DFT results

Ni₈CrGe₈Te₇O₄₈ in P312 by r²SCAN+U → largest site-resolved magnetic moment 1.75 μ_B, saturation magnetisation μ_0M_s 0.00 T, energy of the lowest non-ferromagnetic order relative to the ferromagnetic state -5 meV per magnetic atom
Co₇Zn₂ in C2/m by r2SCAN meta-GGA → volume per atom 11.3 Å3/atom
Hf₂W₃Al in R-3m, (02-21) face by r2SCAN meta-GGA → surface energy γ 2.73 J m⁻²
In₂Al₂C in R-3m, (0001) face by r2SCAN meta-GGA → work function 4.42 eV
Rb₁₃Ag₂P₅ in Cmcm by r²SCAN+rVV10 → volume per atom 36.6 Å3/atom
carborundum in Pbam by r2SCAN meta-GGA → mass density 3.19 g/cm^3, energy relative to the most stable decomposition products 32 meV atom⁻¹, E_coh 6.41 eV per atom; vs experiment: SiC (phase not stated): cohesive energy 295 kcal/mol (four-coordinate structure); SiC (α (2H), P63mc): density 3.18 g/cm³ (single crystal, whiskers)
calcium iron arsenide in I4/mmm, (105) face by r2SCAN meta-GGA → surface energy γ 0.69 J m⁻²
Co₄BeGeB₂ in I4/mcm by r2SCAN meta-GGA (remark: the magnetic order is undecided) → largest site-resolved magnetic moment 0.60 μ_B, saturation magnetisation μ_0M_s 0.00 T, absolute value of the spin polarization at E_F 0.00 %, energy of the lowest non-ferromagnetic order relative to the ferromagnetic state -29 meV per magnetic atom
Mg4Co2TiO8 in I4/mmm by r2SCAN meta-GGA → largest site-resolved magnetic moment 2.50 μ_B, saturation magnetisation μ_0M_s 0.00 T, energy of the lowest non-ferromagnetic order relative to the ferromagnetic state -130 meV per magnetic atom
molybdic oxide in I-42d by DD-r²SCANH with spin-orbit coupling → lowest direct band-to-band transition energy minus band gap in DD-r2SCANH 0.49 eV
OsIn2Ga in P42/mnm by r²SCAN+rVV10 → compression modulus 119 GPa
TlSc₈Se₃S₉ in Cm by r2SCAN meta-GGA → volume per atom 23.9 Å3/atom
InGa₆Sb₂₉ in P3m1 by r²SCAN+rVV10 → volume per atom 29.6 Å3/atom
BaHf₂N₃ in P6₃/mmc by r2SCAN meta-GGA → modulus of rigidity 115 GPa, elastic modulus 286 GPa
dititanium nitride in P-3m1 by r2SCAN meta-GGA → formation energy per atom -1.43 eV per atom; vs experiment: Ti2N (P42/mnm): formation enthalpy -1.373 eV/atom (handbook value quoted as experimental)
K₃GdI₆ in C2 by an estimate of Ce³⁺'s light (PBEsol ΔSCF and a learned potential's force constants) → predicted Stokes shift ΔS of the Ce³⁺ activator 0.13 eV, estimated bandwidth of each component of the Ce³⁺ emission doublet at 300 K 139 meV
LiYS₂ in R-3m by r²SCAN+rVV10 → compression modulus 54 GPa
antimony selenide bromide in P-3m1 by r²SCAN+D4 → compression modulus 22 GPa
cadmium hydroxide chloride in P-3m1, (0001) face by band alignment in G0W0 (on r²SCAN's bands) → G0W0 ionization potential 9.77 eV, E_vac − E_CBM (G0W0, most stable face) 5.33 eV
CsMgBi in Cmcm by HSE06 hybrid DFT → calculated band gap E_g 0.82 eV
Zn₄O₃S in I-42m by HSE06 hybrid DFT → calculated E_g (direct) 2.35 eV
InSnTaS₆ in P312 by r2SCAN meta-GGA → volume per atom 23.9 Å3/atom
BiFeBr4 in P4/nnc by HSE06 hybrid DFT → calculated band gap E_g 3.00 eV
bismuth tellurium iodide in P3m1 by r²SCAN+D4 → sliding barrier ΔE_slide 1.44 meV Å⁻²
MgZn2F6 in P42/mnm, (101) surface by r2SCAN meta-GGA → surface energy γ 0.74 J m⁻²
LiAsTeO₆ in R3 by r2SCAN meta-GGA (remark: with most of the surface rearranged) → flatness of the Wulff construction 1, A({0001})/A_total from the Wulff construction 0.0 %
Ga₃Si₄S₃ in P3m1 by r²SCAN+rVV10 → modulus of rigidity 29 GPa, elastic modulus 72 GPa
Cs2InBr3F2 in P4/mmm by r²SCAN+rVV10 → mass density 4.55 g/cm^3, energy relative to the most stable decomposition products 43 meV atom⁻¹, E_coh 3.43 eV per atom
Li₁₁AgZr₄Nb₄Te₈O₄₈ in P1 by r²SCANh → bandgap calculated with spin–orbit coupling (SOC) 2.74 eV, mass density 5.33 g/cm^3, energy relative to the most stable decomposition products 17 meV atom⁻¹
MnVO₄ in C2/c by r²SCAN+U → volume per atom 12.2 Å3/atom
NiGaSb in F-43m by r2SCAN meta-GGA → formation energy per atom -0.23 eV per atom
gallia in P-3m1 by DD-r²SCANH with spin-orbit coupling → calculated band gap E_g 3.63 eV; vs experiment: Ga2O3 (C2/m): band gap 4.8 eV (approximate)